First-principles data

PBE+D3(BJ) gives Mo3TaS8 in P-6m2 (+3% (0001) biaxial strain) a volume of 18.6 Å³/atom. r²SCAN gives rocksalt indium phosphide a volume of 20.7 Å³/atom. Experimentally, InP (F-43m) has a volume of 25.41 Å³/atom (diffraction). PBE+D3(BJ) gives Cd3SSe2 in Cm a volume of 27.6 Å³/atom. MACE-MPA-0 (machine-learned potential) predicts that AgCuCr2Se4 in Cm (+2% biaxial strain in the (001) plane) has a volume of 21.1 Å³/atom. PET-OMat-S+D3(BJ) (machine-learned potential) predicts that In8P3As5 in Pm (+2% (001) biaxial strain) has a volume of 28.2 Å³/atom. r²SCAN predicts that AuCu3-type In3Y in Pm-3m has a volume of 24.6 Å³/atom. Experiment gives it a volume of 24.33 Å³/atom (diffraction). r²SCAN predicts that calcium carbonate in Pnma (+1.6% (001) biaxial strain) has a volume of 12.6 Å³/atom. Experimentally, unstrained CaCO3 (Pnma) has a volume of 11.35 Å³/atom (diffraction). GGA-PBEsol gives Pd8GeSi3 in Pm a volume of 14.2 Å³/atom. GGA-PBEsol gives Zn4CdSe5 in I-4m2 a volume of 23.5 Å³/atom. PET-OMAD-S (machine-learned potential) gives CdMg2Se2S in Cmc21 a volume of 25.6 Å³/atom. PBE+D3(BJ) gives Mo2S3Se in P3m1 a volume of 17.8 Å³/atom. GGA-PBE predicts that rutile-type tungsten dioxide has a volume of 11.3 Å³/atom. In the lab, WO2 (P21/c) shows a volume of 11.09 Å³/atom (diffraction). r²SCAN predicts that MoW2Nb2 in Cm (-3% (001) biaxial strain) has a volume of 16.2 Å³/atom. GGA-PBE predicts that Sm2Co3Ge in P63/mmc has a volume of 16.3 Å³/atom. GGA-PBEsol gives scandium aluminate in Cm a volume of 11.1 Å³/atom. In the lab, ScAlO3 (Pnma) shows a volume of 9.30 Å³/atom (283 K, diffraction). GGA-PBEsol gives GaIn4N2As3 in R3m a volume of 21.8 Å³/atom. PBE+D3 gives BiSb3S6 in R3m a volume of 24.9 Å³/atom. non-SCC DFTB (tight binding) gives SiO2 in C2221 (+3% uniaxial strain along [001]) a volume of 14.3 Å³/atom. As measured, unstrained SiO2 (C2221) has a volume of 15.08 Å³/atom (diffraction). GGA-PBEsol predicts that GaAl4As4Bi in R3m has a volume of 24.4 Å³/atom. PW91 predicts that NbTaY2O8 in C2 (uniaxial strain ∥ [010]: -1.5%) has a volume of 12.4 Å³/atom. PBE+U predicts that Mn3NiLi2O8 in R-3m has a volume of 10.2 Å³/atom. GGA-PBEsol predicts that PbSiO4 in I-4m2 has a volume of 12.2 Å³/atom. CHGNet 0.3.0 (machine-learned potential) predicts that Mg2SSe in P-4m2 (uniaxial strain ∥ [110]: +1%) has a volume of 25.1 Å³/atom. r²SCAN+SOC gives Hg3Au in Pm-3n a volume of 21.5 Å³/atom. rev-vdW-DF2 predicts that Cd2GaTaBi4 in Pmm2 has a volume of 36.6 Å³/atom. PET-MAD-S 1.6+D3(BJ) (machine-learned potential) gives Ga2AlSb3 in Imm2 (at 3 GPa) a volume of 27.2 Å³/atom. PET-OMat-S (machine-learned potential) gives AgAsPCl in Pm (P = 1.5 GPa) (remark: doubtful: it relaxed to a cell whose proportions differ from the given one's by over 8%) a volume of 20.1 Å³/atom. GGA-PBE predicts that HfGeSi2O8 in C2/m has a volume of 9.6 Å³/atom. GGA-PBE gives Tl2As2SnS6 in P-3 (+2.4% biaxial strain in the (0001) plane) a volume of 27.8 Å³/atom. Experiment gives unstrained Tl2As2SnS6 (P-3) a volume of 25.17 Å³/atom (diffraction). CHGNet 0.3.0 (machine-learned potential) gives Ti3Hf2N5 in R-3m (-1% (0001) biaxial strain) a volume of 10.4 Å³/atom. GGA-PBE predicts that CdPbSe2 in P4/mmm has a volume of 26.8 Å³/atom. GGA-PBEsol gives Ru2FeSn in Fm-3m a volume of 14.5 Å³/atom. Experiment gives it a volume of 14.91 Å³/atom (diffraction).